According to rSCAN, Sr2CaO3 in #164 (+1% biaxial strain in the (0001) plane) has a volume of 16 Å³ per atom. According to BEEF-vdW, Hf3CN2 in #139 has a volume of 12 Å³ per atom. According to r²SCAN+D3(BJ)-ATM+SOC, BaGaAlSe4 in #125 (-1.5% biaxial strain in the (001) plane) has a volume of 28 Å³ per atom. At the DFT-LDA level, ordered InSi0.5Ge0.5O3 in #157 shows a volume of 14 Å³ per atom. According to GGA-PBEsol, ZrBiSe in #71 has a volume of 24 Å³ per atom. According to GGA-PBEsol, Pb3MoO6 in #148 has a volume of 16 Å³ per atom. According to GGA-PBEsol, YScAsTe in #160 has a volume of 24 Å³ per atom. According to PET-OMAD-S+D3(BJ) (machine-learned potential), ordered GaSb0.5P0.5 in #115 has a volume of 23 Å³ per atom. According to PET-MAD-S 1.6 (machine-learned potential), Ag2Cu3Al2 in #12 (-2% uniaxial strain along [001]) has a volume of 14 Å³ per atom. At the r²SCAN level, La4Se3SF4 in #42 shows a volume of 21 Å³ per atom. At the DFT-LDA level, Al2B2P3Sb in #160 shows a volume of 17 Å³ per atom. According to GGA-PBEsol, D022 NbPd3 has a volume of 15 Å³ per atom. Measurements on it find a volume of 15.01 Å³/atom (diffraction). According to BLYP, TiNH in #216 has a volume of 9 Å³ per atom. At the r²SCAN+SOC level, Ag5In in #187 shows a volume of 18 Å³ per atom. According to N12, Co2NiCu3Sn6 in R-3 (at 8 GPa) has a volume of 16 Å³ per atom. According to vdW-DF-cx, Zr3N2 in R-3m has a volume of 14 Å³ per atom. According to HSE, CaMg2Ni2 in #139 has a volume of 19 Å³ per atom. At the r²SCAN level, NbPt in Pmma shows a volume of 16 Å³ per atom. At the DFT-LDA level, MgWO4 in C2/c shows a volume of 11 Å³ per atom. Experimentally, MgWO4 (P2/c) has a volume of 10.98 Å³/atom (diffraction). At the GGA-PBEsol level, PdNiP in #189 shows a volume of 12 Å³ per atom. According to r²SCAN+D3(BJ), antimony telluride in #62 has a volume of 34 Å³ per atom. Experiment gives Sb2Te3 (R-3m) a volume of 31.24 Å³/atom (diffraction). According to MACE-MPA-0 (machine-learned potential), WPd2Ag in #123 (+1.5% biaxial strain in the (001) plane) has a volume of 16 Å³ per atom. According to MACE-MPA-0 (machine-learned potential), GeGa2O4 in #40 (-1% biaxial strain in the (010) plane) has a volume of 15 Å³ per atom. According to r²SCAN, ordered NaCd0.5Zn0.5F3 in #225 has a volume of 14 Å³ per atom.